Calculated properties

3C-SiC (space group #216), -2% biaxial strain parallel to (001) by non-SCC DFTB (tight binding) => V/N 10.2 Å3/atom [measured: unstrained SiC (F-43m): volume 10.35 Å³/atom (diffraction)]
cubic AlP, -0.8% biaxial strain parallel to (001) by DFT (LDA) => electron band mass 0.33 m_e
MnCoPdNi (space group #47), -0.5% biaxial strain parallel to (001) by DFT-PBEsol => distance from Co to its farthest first-shell neighbor 2.578 Å, out-of-plane strain ε⊥ for the (001) orientation 0.477 %
InSb (space group #59) by DFT-PBE => a-axis length 5.583 Å, unit-cell parameter b 6.147 Å, cell length c 3.295 Å, crystal density 6.948 g/cm^3, average distance from each atom to its closest neighbor 3.074 Å, d_min(Sb–first shell) 3.074 Å [measured: InSb (cubic, F-43m): density 5.775 g/cm³ (300 K)]
CaC2 (space group I4/mmm) by DFT-PBEsol => a-axis length 3.825 Å, cell length c 6.346 Å, crystal density 2.293 g/cm^3, average distance from each atom to its closest neighbor 1.688 Å, d_min(Ca–any atom) 2.542 Å [measured: a = 3.87, c = 6.37 Å (C11, CaC2 type, form stable below 480 C), density 2.22 g/cm³ (specific gravity)]
PdNiAg2 (space group #47), +1.6% biaxial strain parallel to (010) by RPBE => average DOS within approximately ±0.2 eV of the Fermi level 1.010 states/eV per atom, spin polarization P close to the Fermi level -61.05 %, maximum site-projected spin moment 0.455 Bohr magnetons, energy difference ΔE with respect to the unstrained lattice 1.957 meV/atom, average in-plane stress (tensile positive) 1.116 GPa
TaNbN (space group #8) by DFT-PBEsol => d_min(Ta–first shell) 2.131 Å, distance from Ta to its farthest first-shell neighbor 2.147 Å
ordered PbS0.5Te0.5 (space group #25), -3% biaxial strain parallel to (100) by MACE-MPA-0 (machine-learned potential) => energy difference ΔE with respect to the unstrained lattice 11.12 meV/atom, average in-plane stress (tensile positive) -1.884 GPa
ordered Hf0.75Zr0.25O2 (space group #38), +1.5% biaxial strain parallel to (001) by DFT-PBE (remark: doubtful) => directional harmonic mean hole mass ⟨1/mh*⟩⁻¹ 1.481 m_e, energy difference ΔE with respect to the unstrained lattice 8.246 meV/atom
Al3As2Sb (space group P3m1), -0.5% biaxial strain in the (0001) plane by DFT (LDA) => directional harmonic mean hole mass ⟨1/mh*⟩⁻¹ 0.279 m_e, energy difference ΔE with respect to the unstrained lattice 0.625 meV/atom, average in-plane stress (tensile positive) -0.761 GPa
ordered GaP0.5As0.5 (space group #156), (0001) plane strained biaxially by +2.4%, remaining dimensions unchanged by DFT-PBEsol => softest optical mode frequency at q = 0 (negative if unstable) 66.18 cm⁻¹
Cu3NbSe2S2 (space group #35), +0.5% biaxial strain parallel to (001) by DFT-r2SCAN => a-axis length 7.801 Å, unit-cell parameter b 8.050 Å, cell length c 5.561 Å, crystal density 4.808 g/cm^3, average distance from each atom to its closest neighbor 2.353 Å, d_min(Se–first shell) 2.440 Å
PtMn (space group #166) by DFT-PBEsol (remark: not the ground state; doubtful) => E_f -0.05 eV/atom
zinc-blende GaN, uniaxial strain ∥ [111]: +1.5% by Tersoff (force field) => energy difference ΔE with respect to the unstrained lattice 2.534 meV/atom, uniaxial stress (+ tensile, − compressive) 4.779 GPa
TiSiC2 (space group #156), in the HfSiC2 lattice by DFT-r2SCAN => static εr 18.9
Ti2VCN2 (space group #12), -1.5% biaxial strain parallel to (100) by DFT-PBEsol (remark: doubtful) => energy difference ΔE with respect to the unstrained lattice 7.949 meV/atom